DFT results

formula & space group & method & result & lab value \\
\hline
InN & - & PET-OMat-S+D3(BJ) (machine-learned potential) & volume 15.7 Å³/atom & volume 15.39 Å³/atom (diffraction) \\
AlB$_5$P$_6$ & Cm, monoclinic & PET-OMAD-S (machine-learned potential) & bulk modulus 142 GPa & - \\
BiTaSe$_4$ & Cmmm, orthorhombic & HSE03 & calculated band gap 0.00 eV & - \\
Ga$_4$Al$_2$P$_5$Sb & Cm, monoclinic & GFN1-xTB (tight binding) & volume 22.8 Å³/atom & - \\